r²SCAN0 run on B5AlN4P2 in R3 finished: calculated direct band gap = 4.535 eV, median energy of optical transitions = 9.247 eV
PET-OMAD-S (machine-learned potential) run on Ba3Y4O9 in R3, -1% biaxial strain in the (10-10) plane (remark: doubtful) finished: mean atomic volume = 16.5 Å3/atom
r2SCAN run on CoCuAs in F-43m finished: C44 = 45.46 GPa, νH = 0.402, longitudinal wave velocity of the polycrystalline aggregate = 4.930 km s⁻¹, vt (polycrystal) = 1.999 km s⁻¹, Debye temperature (elastic) = 281.2 K
EAM (force field) run on Ni2AgCu5 in C2/m, (010) plane strained biaxially by +1% finished: E_strain = 1.233 meV/atom, mean in-plane normal stress in the tension-positive convention = 1.613 GPa
r²SCAN+D3(BJ) run on cesium monouranate (Cs2UO4) in I4/mmm, (001) plane strained biaxially by +2.25% (remark: without LO-TO splitting) finished: highest Γ-point phonon frequency = 691 1/cm
r2SCAN run on BaAs3 in C2/m, uniaxial strain ε = +1% along [001] finished: DOS within ~0.2 eV of EF = 0.058 states/eV per atom, E_strain = 0.377 meV/atom, tension-positive uniaxial stress = 0.470 GPa
PBEsol run on Mg4SSe2Te in Pmm2, at 2 GPa finished: mean atomic volume = 25.7 Å3/atom
HISS run on C3S8 in P-1 finished: calculated band-gap energy = 2.57 eV
HSE06 run on Ba2Zn2PBiO in Cm finished: electron band mass = 0.26 m0
optB88-vdW run on Ca3BiClBr2 in P4/mmm finished: mean atomic volume = 32.2 Å3/atom
v2-sregTM run on Hf3InP in Cmcm, uniaxial strain ε = +2.4% along [010] finished: DOS within ~0.2 eV of EF = 0.702 states/eV per atom
BEEF-vdW run on Bi3AsS3Te3 in Pm finished: calculated direct band gap = 0.537 eV
r2SCAN run on Sr3Al2Ge2 in Immm finished: cell length a = 4.234 Å, lattice parameter b = 4.871 Å, lattice parameter c = 19.23 Å, D_calc = 3.870 g/cm^3, average nearest-neighbor distance = 2.905 Å, minimum distance from Sr to its nearest neighbors = 3.329 Å
SevenNet-0+D3(BJ) (machine-learned potential) run on Ba2ZnO3 in P-3m1 finished: ΔEf = -2.05 eV/atom
HSE06 run on Ag7Cu3 in C2/m finished: mean atomic volume = 16.1 Å3/atom
rVV10 run on C2H8N2 in P2_1/c, at p = 4 GPa finished: mean atomic volume = 5.9 Å3/atom; vs lab value: C2H8N2 (P21/c) at ambient pressure: volume 7.22 Å³/atom (296 K, diffraction)
HSE06 run on YMnC2 in Cmcm, parallel spins finished: calculated band-gap energy = 0.00 eV
PBEsol run on Li7Cu in Fmmm, on the lattice of Au7Cu finished: calculated band-gap energy = 0.00 eV
PBEsol run on Co5B2 in C2/c finished: average distance from the Co site to its first coordination shell = 2.030 Å
r2SCAN run on MgGa2Se3Te in P1, 42% unlike-species pairs, P1 ordering finished: electron band mass = 0.23 m0
HSE06 run on Mg2Hg2Se3S in Pm finished: calculated band-gap energy = 1.52 eV
PBEsol run on ScTi2InN in P4/mmm finished: ΔEf = -1.05 eV/atom
r2SCAN run on K2AgAuTe2 in P-6m2 finished: cell length a = 4.748 Å, lattice parameter c = 9.709 Å, D_calc = 5.591 g/cm^3, average nearest-neighbor distance = 3.048 Å
GLLB-SC run on SrCd2H6 in C2/m finished: hole eff. mass (directional harmonic avg.) = 0.675 m0